Simulation summary

Formula; Symmetry; Functional; Remark; E_f [eV/atom]; measured
Au₂AgInSb; P3m1; r²SCAN; -; -0.05; -
TaNb₂N₅; Cmc2₁; LDA; doubtful: it includes the strain energy of another functional's geometry; -1.17; -
WMoRu₃Rh₃; Amm2; LDA; doubtful: it includes the strain energy of another functional's geometry; -0.20; -
TiSiO₄; Cmmm; r²SCAN; -; -3.04; -
Sn₂S₃; C2/m; LDA; -; -0.48; Sn2S3 (Pnma): formation enthalpy = -254 kJ/mol (at 298 K, by Knudsen effusion)
SrAgSb; P6₃/mmc; PET-OMAD-S (machine-learned potential); -; -0.76; -
Ca₂Au; Cmce; PET-MAD-S 1.6 (machine-learned potential); doubtful: it relaxed to a cell whose proportions differ from the given one's by over 8%; -0.52; -
KCa₂InBr₆; R3; r²SCAN; -; -2.04; -
SrYZn₂Si₂; P3̄m1; r²SCAN; -; -0.61; -
Zn₂GeSiBiSb₃; P1; r2SCAN+SOC; doubtful: it includes the strain energy of another functional's geometry; 0.02; -
BaSrBi₂O₂Te₃; Cm; MACE-MPA-0 (machine-learned potential); -; -1.46; -
FrNa2AsSe4; I-42m; r²SCAN; -; -0.87; -
Ge₃Se₂Te; C2/c; LDA; -; -0.21; -
eta-AuSn₄; Ccce; PET-OMat-S (machine-learned potential); -; -0.09; AuSn4 (η, Aea2): formation enthalpy = -38.7 kJ/mol, or -0.0802 eV/atom (273 K)
AgCu; R-3m; r²SCAN; -; 0.15; -
VWCuPt; Pmmm; BEEF-vdW; -; -0.02; -
Ge₂SSe₃; C2/m; r²SCAN; doubtful: it includes the strain energy of another functional's geometry; -0.18; -
NbTiMn₄; F4̄3m; mBEEF; doubtful; 0.04; -
Nb₃Al₂; P4/mbm; SOGGA; -; -0.25; -
Pb₂IrRhN₂; Pmmm; r2SCAN+SOC; -; 0.49; -
PdNi2In; P4/mmm; PBEsol; -; -0.17; -
CsRbKSb; F4̄3m; r²SCAN; -; -0.55; -
SnSi₅; I4̄m2; PBEsol; -; 0.09; -
Sc2GeMoO8; I-4; r²SCAN; -; -2.79; -